First-principles data

When tetragonal Al4Ir5Ge [P4/mmm] (+1% uniaxial strain along [110]) is calculated with HISS (remark: doubtful), the electronic DOS in a window of about ±0.2 eV centered on the Fermi energy is 0.184 states/eV per atom. We ran DFT-PBEsol on In4Ga3P7 [R3m] (remark: without LO-TO splitting) and found that its maximum zone-center phonon frequency (no LO-TO splitting) is 371 cm⁻¹. When rhombohedral Cd4MgS5 [R3m] (-1.2% biaxial strain in the (11-20) plane) is calculated with PET-MAD-S 1.6 (machine-learned potential), the strain energy is 1.933 meV per atom and the mean in-plane stress (negative in compression) is -1.004 GPa. We ran DFT-r2SCAN on trigonal Bi2CeLi3 [P-3m1] (+1.5% biaxial strain in the (10-10) plane, other dimensions held) (remark: without LO-TO splitting) and found that its maximum zone-center phonon frequency (no LO-TO splitting) is 347 cm⁻¹. As measured, unstrained ZnS (15-layer polytype, R3m) has a volume of 19.85 Å³/atom (diffraction). When 15R-ZnS [R3m] (-3% uniaxial strain along [1-100]) is calculated with DFT-r2SCAN, the volume is 19.3 Å³/atom. When Rb4TlF5 [I4] is calculated with PET-MAD-S 1.6 (machine-learned potential), the VRH shear modulus G is 12.67 GPa, the isotropic Young's modulus in the Voigt–Reuss–Hill (VRH) scheme is 33.33 GPa, the c11 is 57.05 GPa, the c12 is 18.21 GPa, the c13 is 15.38 GPa and the c33 is 59.67 GPa. We ran DD-RSH-CAM on tetragonal HfRb2ClBr5 [I4mm] and found that its calculated band-gap energy is 5.99 eV. We ran DFT (LDA) on Mn2FeAl3 [P4/mmm] and found that its magnetization M is 0.68 Bohr magnetons per atom.